DFT results

Calculations on BaSbF7 in P-1 with r2SCAN shifted to the HSE06 gap yield a refractive index at 589 nm (at 19° from b) of 1.49, a refractive index at 589 nm (at 34° from a) of 1.51 and a refractive index at 589 nm (at 37° from c) of 1.52.
Calculations on AlF3H2O2Pb in P-1 with r2SCAN shifted to the HSE06 gap + SOC yield a refractive index at 589 nm (at 7° from a) of 1.72, a refractive index at 589 nm (at 5° from c) of 1.74 and a refractive index at 589 nm (nearly perpendicular to the ac plane) of 1.75.
In experiments on PbZr0.5Ti0.5O3 (alloy, P4mm), the refractive index is 2.54 (film, ellipsometry at 633 nm). With r2SCAN shifted to the HSE06 gap, we obtain for lead zirconate titanate 50/50 (Pb2ZrTiO6) in Cm a refractive index at 589 nm (at 12° from a) of 2.37, a refractive index at 589 nm (at 13° from c) of 2.45 and a refractive index at 589 nm (along b) of 2.49.
With r2SCAN+rVV10 shifted to the HSE06 gap, we obtain for Tl2Ag2ZrSe4 in C2/m a refractive index at 589 nm (perpendicular to the ab plane) of 3.89, a refractive index at 589 nm (along b) of 3.94 and a refractive index at 589 nm (along a) of 5.13.
With r2SCAN+rVV10 shifted to the HSE06 gap, we obtain for RbIBr in I4/mmm a refractive index at 589 nm (across c) of 1.68 and a refractive index at 589 nm (along c) of 3.20.
With r2SCAN+rVV10 shifted to the HSE06 gap, we obtain for AgAsNaRb in P21/m a refractive index at 589 nm (at 38° from c) of 2.84, a refractive index at 589 nm (along b) of 3.40 and a refractive index at 589 nm (at 52° from a) of 3.50.
With r2SCAN+rVV10 shifted to the HSE06 gap, we obtain for As2Ba2Sr in P21/c a refractive index at 589 nm (along b) of 3.54, a refractive index at 589 nm (at 17° from a) of 3.55 and a refractive index at 589 nm (at 12° from c) of 3.65.
Calculations on Br8K2Pb3 in C2/m with r2SCAN+rVV10 shifted to the HSE06 gap yield a refractive index at 589 nm (at 4° from a) of 2.00, a refractive index at 589 nm (nearly perpendicular to the ab plane) of 2.01 and a refractive index at 589 nm (along b) of 2.02.
Calculations on C10H9ClO2 in P-1 with r2SCAN+rVV10 shifted to the HSE06 gap yield a refractive index at 589 nm (at 27° from b) of 1.56, a refractive index at 589 nm (at 31° from c) of 1.83 and a refractive index at 589 nm (at 42° from a) of 2.37.
Calculations on potassium scandium double tungstate (KScW2O8) in C2/c with r2SCAN shifted to the HSE06 gap yield a refractive index at 589 nm (at 64° from a) of 2.15, a refractive index at 589 nm (along b) of 2.22 and a refractive index at 589 nm (at 23° from c) of 2.23.
Calculations on Al2Mg2Se3Te2 in P-3m1 with r2SCAN+rVV10 shifted to the HSE06 gap yield a refractive index at 589 nm (across c) of 2.63 and a refractive index at 589 nm (along c) of 2.64.
Calculations on RbCuCrF6 in C2 with r2SCAN+U shifted to the HSE06 gap yield a refractive index at 589 nm (nearly perpendicular to the bc plane) of 1.46, a refractive index at 589 nm (along b) of 1.48 and a refractive index at 589 nm (at 8° from c) of 1.52.
Calculations on MgZr(SO4)3 in R3c with r2SCAN shifted to the HSE06 gap yield a refractive index at 589 nm (across c) of 1.61 and a refractive index at 589 nm (along c) of 1.60.
With r2SCAN shifted to the HSE06 gap, we obtain for Cm2(CN2)NCl in Cmmm a refractive index at 589 nm (along a) of 2.39, a refractive index at 589 nm (along b) of 2.46 and a refractive index at 589 nm (along c) of 2.33.
With r2SCAN+rVV10 shifted to the HSE06 gap, we obtain for AgNpH2Cl8 in P-1 a refractive index at 589 nm (along c) of 1.49, a refractive index at 589 nm (at 12° from a) of 1.93 and a refractive index at 589 nm (at 10° from b) of 2.00.
Calculations on CaCl6Mn2 in C2/m with r2SCAN+U+rVV10 shifted to the HSE06 gap yield a refractive index at 589 nm (at 20° from c) of 1.77, a refractive index at 589 nm (at 20° from a) of 1.80 and a refractive index at 589 nm (along b) of 1.81.
With r2SCAN shifted to the HSE06 gap, we obtain for Ba3SrNb2O9 in P63/mmc a refractive index at 589 nm (across c) of 2.02 and a refractive index at 589 nm (along c) of 1.96.
Calculations on Rb2SeSiTe2 in C2/m with r2SCAN+rVV10 shifted to the HSE06 gap yield a refractive index at 589 nm (along b) of 2.09, a refractive index at 589 nm (at 62° from c) of 2.30 and a refractive index at 589 nm (at 26° from a) of 2.40.
Calculations on C2InLiN4 in Pbcn with r2SCAN shifted to the HSE06 gap yield a refractive index at 589 nm (along a) of 2.46, a refractive index at 589 nm (along b) of 1.73 and a refractive index at 589 nm (along c) of 1.73.
Calculations on Al3BMgO9Si in Pnma with r2SCAN shifted to the HSE06 gap yield a refractive index at 589 nm (along a) of 1.57, a refractive index at 589 nm (along b) of 1.59 and a refractive index at 589 nm (along c) of 1.60.
With r2SCAN+U shifted to the HSE06 gap, we obtain for Ba3CeCr2O9 in C2 a refractive index at 589 nm (along b) of 2.41, a refractive index at 589 nm (at 36° from c) of 2.42 and a refractive index at 589 nm (at 37° from a) of 2.74.
Calculations on AgB2O16S4 in P-1 with r2SCAN shifted to the HSE06 gap yield a refractive index at 589 nm (at 40° from a) of 1.59, a refractive index at 589 nm (at 34° from b) of 1.72 and a refractive index at 589 nm (at 48° from c) of 1.81.
Calculations on CaSnF6 in P312 with r2SCAN shifted to the HSE06 gap yield a refractive index at 589 nm (across c) of 1.42 and a refractive index at 589 nm (along c) of 1.43.
With r2SCAN shifted to the HSE06 gap, we obtain for AgSn4(PO4)6 in P-1 a refractive index at 589 nm (at 34° from b) of 1.45, a refractive index at 589 nm (at 27° from a) of 1.57 and a refractive index at 589 nm (at 62° from b) of 1.66.